[DFT (PBEsol)] GaAlN₂ (space group Cm, No. 8): harmonic mean of the directional hole effective masses = 0.599 m₀
[TPSS] Al₈ZrLa (space group C2/m, No. 12): density of states within about 0.2 eV of the Fermi energy = 0.534 states/eV per atom
[DFT (PBE)] full-Heusler CrCo₂Si: formation enthalpy = -0.3 eV/atom
[optB88-vdW] Nb₂AsP (space group Imm2, No. 44), +1.5% uniaxial strain parallel to [010]: cell volume per atom = 17 Å^3/atom
[MACE-MPA-0 (machine-learned potential)] In₂NiCo (space group P4/mmm, No. 123), biaxial ε_∥ = -0.8%, (001) plane: elastic strain energy = 0.710 meV atom⁻¹, ⟨σ_∥⟩ (tension positive) = -0.917 GPa
[GW (G0W0@PBE)] Cu2InGaO4 (space group P-3m1), +0.5% uniaxial strain along [0001]: theoretical direct band gap = 2.208 eV
[GW (G0W0@PBE)] wurtzite SiGe (space group P63mc): theoretical direct band gap = 1.093 eV
[DFT (PBEsol)] beta-diplatinum silicide, biaxial ε_∥ = +2.4%, (0001) plane: cell volume per atom = 15 Å^3/atom [measured: unstrained Pt2Si (I4/mmm): volume 15.49 Å³/atom (diffraction)]
[DFT (LDA)] CaSrTi2O6 (space group Amm2): cell volume per atom = 11 Å^3/atom
[DFT (PBE)] ReVTa (space group Imma, No. 74), +1% uniaxial strain parallel to [001]: density of states within about 0.2 eV of the Fermi energy = 0.906 states/eV per atom
[DFT (PBE)] BiSbS₃, free-standing 2D crystal: unit-cell parameter a = 3.987 Å, mean nearest-neighbour distance = 2.755 Å, vertical height h between the lowest and highest atoms = 6.579 Å, shortest bond length from Bi to its first coordination sphere = 2.736 Å, distance from Bi to its farthest first-shell neighbor = 2.990 Å
[MACE-MPA-0 (machine-learned potential)] Ga2NAs (space group P3m1): formation enthalpy = -0.1 eV/atom
[DFT (PBE)] NiCuPt (space group F4̄3m, No. 216): density of states within about 0.2 eV of the Fermi energy = 1.437 states/eV per atom, average Fermi velocity = 1.700 10⁵ m/s, spin polarization P close to the Fermi level = -74.86 %, largest local spin magnetic moment μ_spin = 0.683 Bohr magnetons
[MACE-MPA-0 (machine-learned potential)] Ti₂ZrPb₃O₉ (space group P4/mmm, No. 123): formation enthalpy = -2.5 eV/atom
[DFT (PBEsol)] In₂Sc₃Y₂N₇ (space group R3m, No. 160), biaxial ε_∥ = -1%, (0001) plane: theoretical electronic band gap = 0.7 eV
[DFT (LDA)] MnTiSr₂O₆ (space group Fm3̄m, No. 225): cell volume per atom = 11 Å^3/atom